Computed values

rVV10 gives TiZr<sub>2</sub>S<sub>2</sub>Se<sub>4</sub> in C2/m (+1.5% biaxial strain in the (010) plane) a frequency of the lowest Γ-point optical mode (negative values denote imaginary frequencies) of -100.5 cm⁻¹. DFT (r2SCAN) predicts that PdNi<sub>2</sub>InSb in P3m1 has a formation energy from the elements of -0.25 eV/atom. DFT (r2SCAN) gives CaAg<sub>2</sub>SiSTe<sub>3</sub> in Cm a V/N of 29.4 Å^3/atom. DFT (PBEsol) gives Ga3AlN4 in P-43m (+0.8% biaxial strain in the (001) plane) a V/N of 11.2 Å^3/atom. DFT (r2SCAN) predicts that Li<sub>3</sub>Hg<sub>2</sub>In<sub>3</sub>Te<sub>8</sub> in P-4 (remark: without LO-TO splitting) has a highest phonon wavenumber at q = 0 (without LO–TO splitting) of 318 cm⁻¹. PET-OMat-S (machine-learned potential) predicts that Zn<sub>2</sub>InSb<sub>2</sub> in P-3m1 has an elastic tensor component C<sub>44</sub> of 6.37 GPa and a ν (Hill average) of 0.389. optPBE-vdW predicts that ZrTi<sub>2</sub>NbGe<sub>2</sub> in P4mm has a formation energy from the elements of -0.60 eV/atom. LDA (VWN)+SOC gives TaPt<sub>2</sub> in Cmcm a calculated energy gap of 0.00 eV. DFT (r2SCAN) gives CuAu-type InMg a V/N of 22.7 Å^3/atom. Measurements on InMg (P4/mmm) find a volume of 23.03 Å³/atom (diffraction). HSE06+D3(BJ) gives SbI<sub>3</sub>Br<sub>2</sub>Cl<sub>6</sub> in P-1 (at 1.5 GPa) a calculated direct band gap of 2.091 eV. DFT (r2SCAN) predicts that BaPdSe<sub>2</sub>O<sub>6</sub> in C2/c has a calculated energy gap of 1.94 eV. In experiments on it, the band gap is 2.15 eV (powder, diffuse reflectance absorption edge). SevenNet-l3i5 (machine-learned potential) gives MgPt<sub>2</sub>In in I4/mmm (-3% biaxial strain in the (001) plane) a strain energy per atom of 17.40 meV atom⁻¹ and an avg. in-plane stress (+ = tension) of -6.140 GPa. r2SCAN+SOC gives Hf<sub>3</sub>ZrRu<sub>4</sub>Sb<sub>4</sub> in P-43m a DOS within ~0.4 eV of E<sub>F</sub> of 1.014 states/eV per atom and a formation energy referenced to the F-43m phases of HfRuSb and ZrRuSb of -0.296 meV atom⁻¹. SevenNet-l3i5 (machine-learned potential) predicts that PbLa<sub>2</sub>TiO<sub>6</sub> in P2<sub>1</sub>/c (remark: without LO-TO splitting) has a highest phonon wavenumber at q = 0 (without LO–TO splitting) of 602 cm⁻¹. DFT (PBEsol) gives Mg<sub>5</sub>Au<sub>3</sub> in Cmmm a B<sub>0</sub> of 72 GPa. rVV10 predicts that Hg<sub>4</sub>Br<sub>5</sub>ClI<sub>2</sub> in Fmm2 has a hole effective mass (harmonic mean over directions) of 0.508 m0 and a maximum phonon frequency at Γ (simulation cell) of 212.3 cm⁻¹. DFT (r2SCAN) predicts that Bi<sub>2</sub>ZrO<sub>5</sub> in Cmc2<sub>1</sub> (on the lattice of Bi2TiO5) (remark: without LO-TO splitting) has a highest phonon wavenumber at q = 0 (without LO–TO splitting) of 789 cm⁻¹. GFN1-xTB (tight binding) gives Ge<sub>3</sub>Si in Pmma (+1.5% biaxial strain in the (010) plane) a calculated energy gap of 0.00 eV. DFT-LDA gives TiMoCu in P4/nmm (+1.5% biaxial strain in the (100) plane) a DOS within ~0.2 eV of E<sub>F</sub> of 0.551 states/eV per atom. DFT (PBEsol) gives RbScMgBr<sub>6</sub> in P312 a calculated energy gap of 3.32 eV. HISS predicts that MoZnInF6 in P312 has an average electron effective mass of 0.89 m0. DFT (PBEsol) gives YZn<sub>2</sub>Al<sub>2</sub> in I4/mmm a resistivity ρ at 300 K of 12.3 micro-ohm cm. hybrid DFT (HSE06) predicts that Cs<sub>2</sub>RbRhCl<sub>6</sub> in Fm-3m (+1.5% shear strain between [110] and [001]) has a calculated energy gap of 3.51 eV. hybrid DFT (HSE06) gives SrMg<sub>2</sub>Sb<sub>2</sub> in P-3m1 a calculated direct band gap of 2.161 eV.